Crystal	Space group	Case	Method	Remark	Result	observed
Al<sub>2</sub>SSe<sub>2</sub>	P3m1	under 3 GPa	PBE+D3(BJ)	-	volume 19 Å³/atom	-
Ru<sub>2</sub>PtNi	P4/mmm	-	r²SCAN+rVV10	-	density of states within about 0.2 eV of the Fermi level 1.558 states/eV per atom; mean Fermi velocity 3.227 10⁵ m/s	-
rutile (titanium dioxide)	-	biaxial ε<sub>∥</sub> = -1.2%, (100) plane	GFN1-xTB (tight binding)	-	calculated smallest direct gap 1.481 eV	unstrained TiO2 (rutile, P42/mnm): smallest direct gap 3.2 eV
BN	F-43m	-	PBE+D3	without LO-TO splitting	top optical phonon 1038 cm-1	highest zone-centre phonon 1056 cm⁻¹ (zinc blende (cubic), Raman scattering)
Mo<sub>2</sub>CSi	R-3m	-	PBEsol	-	density of states within about 0.2 eV of the Fermi level 0.728 states/eV per atom; mean Fermi velocity 4.113 10⁵ m/s	-
ordered Si<sub>0.5</sub>Ge<sub>0.5</sub>	P-3m1	biaxial ε<sub>∥</sub> = -2.4%, (0001) plane	WC	-	calculated band gap 0.0 eV	Si0.5Ge0.5 (alloy, amorphous): optical gap 1.45 eV (film, hydrogenated a-Si,Ge:H, about 50 at.% Ge, glow discharge, Tauc plot)
ordered CdSe<sub>0.5</sub>Te<sub>0.5</sub>	R3m	biaxial ε<sub>∥</sub> = +2%, (0001) plane	PBEsol	-	energy relative to the unstrained cell 5.402 meV/atom; mean in-plane stress, positive in tension 1.488 GPa	-
Co3PbC	Pm-3m	-	PBEsol	-	density of states within about 0.2 eV of the Fermi level 0.836 states/eV per atom; spin polarisation near the Fermi level -10.51 %; largest spin moment on one atom 0.567 μB	-
niobium nitride	I4<sub>1</sub>md	-	PBEsol	-	volume 11 Å³/atom	NbN (Fm-3m): volume 10.57 Å³/atom (diffraction)
3C-silicon carbide	-	-	PBE	-	energy relative to the R3m structure 0.51 meV/atom	-
Bi<sub>3</sub>Se<sub>4</sub>	-	isolated sheet	PBE	-	work function 4.6 eV	-
Mg<sub>3</sub>SSe<sub>2</sub>	P3m1	uniaxial strain ε = -0.5% along [11-20]	PBE	-	calculated band gap 2.6 eV	-
ScGe<sub>2</sub>SbTe<sub>5</sub>	P3m1	biaxial ε<sub>∥</sub> = -0.75%, (0001) plane	rev-vdW-DF2	-	volume 29 Å³/atom	-
SnIn	P4/mmm	-	PBE	doubtful: it includes the strain energy of another functional's geometry	energy relative to the C2/m order 5.704 meV/atom	-
InGa<sub>2</sub>Sb<sub>3</sub>	P3m1	-	PET-OMat-S (machine-learned potential)	-	elastic constant C44 20.17 GPa	-
ordered Sn<sub>0.25</sub>Ge<sub>0.5</sub>Si<sub>0.25</sub>	Cm	-	HSE06	-	calculated smallest direct gap 0.448 eV	-
Th<sub>2</sub>AsPTe<sub>2</sub>	P-4m2	-	r2SCAN	-	density of states within about 0.2 eV of the Fermi level 0.252 states/eV per atom	-
Ru<sub>2</sub>PtIrSi<sub>4</sub>	Pm	-	PBEsol	doubtful: it includes the strain energy of another functional's geometry	energy of formation -0.7 eV/atom	-
PbCaHf2O6	P4/mmm	-	r2SCAN	-	energy of formation -3.1 eV/atom	-
aluminum niobate	I4<sub>1</sub>/a	-	HSE06@PBE	-	calculated band gap 5.0 eV	-
ScNbP<sub>2</sub>	Pmc2<sub>1</sub>	-	PBEsol	-	volume 16 Å³/atom	-
tetragonal lead titanate	P4mm	-	r2SCAN	-	lattice constant a 3.867 Å; density 7.713 g/cm³; mean distance to the nearest neighbour 1.994 Å	a = 3.899, c = 4.153 Å (tetragonal perovskite, 298 K), density 7.95 g/cm³ (tetragonal, single crystal, 293 K)
ordered Ge<sub>0.25</sub>Si<sub>0.75</sub>C	P3m1	under 20 GPa	GW (G0W0 from PBE)	-	calculated smallest direct gap 3.630 eV	-
NaNbN<sub>2</sub>	R-3m	biaxial ε<sub>∥</sub> = +1%, (0001) plane	r2SCAN	-	volume 12 Å³/atom	-
TaNb<sub>2</sub>VC<sub>2</sub>	Cm	uniaxial strain ε = +1.2% along [100]	PBE	-	volume 13 Å³/atom	-
Ni<sub>2</sub>AuIn<sub>3</sub>	Cmmm	-	rSCAN	doubtful: it includes the strain energy of another functional's geometry	energy of formation -0.2 eV/atom	-
GeSO<sub>3</sub>	P2<sub>1</sub>/m	-	PBEsol	-	mean distance from the Ge site to its 9 nearest neighbours 2.758 Å	-
Ru<sub>5</sub>Ir	P-6m2	uniaxial strain ε = +0.8% along [1-100]	PBEsol	-	lattice constant a 2.711 Å; lattice constant c 12.77 Å; density 14.32 g/cm³; mean distance to the nearest neighbour 2.624 Å; shortest distance from Ru to its first shell of neighbours 2.610 Å; longest distance from Ru to its first shell of neighbours 2.711 Å	-
cadmium fluoride	-	isolated sheet, uniaxially strained by +0.8% along a shortest lattice vector	HSEsol	-	calculated band gap 5.8 eV	-
ordered Mg<sub>0.375</sub>Zn<sub>0.625</sub>O	P3m1	P3m1 ordering, 38% unlike pairs	rigid-ion Morse (force field)	-	volume 12 Å³/atom	-
ruthenium arsenide	P6<sub>3</sub>/mmc	-	r2SCAN	-	calculated band gap 0.0 eV	-
zinc oxide	P4<sub>2</sub>/mnm	ε = +2% along [001], all other strain components zero	RPBE	without LO-TO splitting	top optical phonon 525 cm-1	unstrained ZnO (P63mc): highest zone-centre phonon 551.7 cm⁻¹ (single crystal, 10 K, inelastic neutron scattering)